VNaBr₃ (No. 161) by r2SCAN+U+rVV10 => calculated minimum direct energy gap 2.56 eV
EuAuP (P63/mmc) by r2SCAN => calculated density 9.55 g/cc, cohesive energy 4.06 eV atom⁻¹, total density of states (TDOS) at E_F 0.23 per eV per atom
CaI₂O₆ (No. 15) by r2SCAN => calculated density 4.43 g/cc, energy relative to competing phases 33 meV/atom, cohesive energy 3.49 eV atom⁻¹; vs experiment: CaI2O6 (lautarite, P21/c): density = 4.519 g/cm³
Na5InSe4 (C2/c) by r2SCAN => magnetic moment per atom 0.0 Bohr magnetons per atom
RuKO₃ (No. 148) by r2SCAN => atomic volume 14 Å^3/atom
Co2TiGa (Fm-3m) by r2SCAN => largest atom-resolved magnetic moment 1.17 μB, μ_0M_s 0.00 T, magnitude of the spin polarisation P at the Fermi energy 0.0 %, energy of the lowest non-ferromagnetic order relative to the ferromagnetic state -40.9 meV per magnetic atom; vs experiment: saturation moment per atom = 0.2 μB (L2_1)
PaB (No. 63) by r2SCAN => magnetic moment per atom 0.0 Bohr magnetons per atom
KB₂C (No. 139) by r2SCAN => calculated band gap 1.9 eV
SnTiF₈ (No. 31) by HSE06 => calculated minimum direct energy gap 5.99 eV
cubic BaF2 (Fm-3m) by an estimate of Eu²⁺'s light (r2SCAN+U ΔSCF and a learned potential's force constants) => estimated ΔE_Stokes(Eu²⁺) 0.23 eV, estimated FWHM of the Eu²⁺ emission band at 300 K 191 meV
Zr6Al2O (Fm-3m) by r2SCAN => E_f -0.9 eV atom⁻¹
Co₂Mg₅O₈ (No. 71) by r2SCAN+U => calculated density 4.18 g/cc, energy relative to competing phases 49 meV/atom
CoLiF₄ (No. 14) by r2SCAN => magnetic moment per atom 0.0 Bohr magnetons per atom
Cs₃NiO₆ (No. 2) by r2SCAN+U => atomic volume 23 Å^3/atom
Cu₂BaAs₄ (No. 70) by r2SCAN+rVV10 => calculated density 6.10 g/cc, energy relative to competing phases -5 meV/atom, cohesive energy 3.72 eV atom⁻¹, total density of states (TDOS) at E_F 0.24 per eV per atom
MoNaCl₆ (No. 2) by r2SCAN+U+rVV10 => magnetic moment per atom 0.1 Bohr magnetons per atom
ThI₃Br (No. 76) by HSE06 => calculated band gap 2.9 eV
W₂NaRb₃O₈ (No. 164) by r2SCAN => E_f -2.4 eV atom⁻¹
Ba2NiUO6 (Fm-3m), element: Ni by PBEsol, harmonic => lowest Γ-point optical phonon frequency (PBEsol, negative if imaginary) 65 1/cm, PBEsol wavenumber of the highest mode at q = 0 with no LO-TO correction 697 1/cm, PBEsol-calculated frequency of the lowest-lying cell-doubling phonon (negative for an unstable mode) 65 1/cm, largest imaginary phonon frequency from PBEsol (shown as negative, 0 if none) 0 1/cm, PBEsol highest phonon frequency ω_max 697 1/cm, average phonon frequency (PBEsol) 266 1/cm; vs experiment: highest zone-centre phonon = 743 cm⁻¹ (powder, Raman)
Re₄PrB₄ (No. 86) by PBE (remark: 4f levels left out) => calculated band gap 0.0 eV
Be₂H₇P₃O₈ (No. 1) by PBE => magnetic moment per atom 0.0 Bohr magnetons per atom
Be₂BiF₇ (No. 12) by r2SCAN => E_f -3.1 eV atom⁻¹
MnCu₂GeTe₄ (No. 82) by r2SCAN => E_f -0.2 eV atom⁻¹
Ti2Pt2BeSi (P21/m) by r2SCAN+rVV10 => atomic volume 14 Å^3/atom
palladinite (PdO) by r2SCAN => bulk modulus 180 GPa
TiTlF₅ (No. 24) by r2SCAN+U => calculated minimum direct energy gap 4.29 eV
Ag2MnPdF6 (P21/c) by r2SCAN+U => magnetic moment per atom 0.3 Bohr magnetons per atom
V₂CuO₆ (No. 2), element: Li by r2SCAN+U => calculated E_g (Li-filled) 1.06 eV
SnHgCs₂Po₄ (No. 121) by r2SCAN+rVV10 => modulus of rigidity (G) 8.2 GPa, Young's modulus (Y) 21.3 GPa
ZnSrSbF (No. 129) by PBE => magnetic moment per atom 0.0 Bohr magnetons per atom
GdNaRb₂Cl₆ (No. 225) by r2SCAN+rVV10 => calculated density 3.15 g/cc, energy relative to competing phases 28 meV/atom, cohesive energy 3.95 eV atom⁻¹
TlScCs₂H₆ (No. 225) by HSE06 => calculated band gap 3.0 eV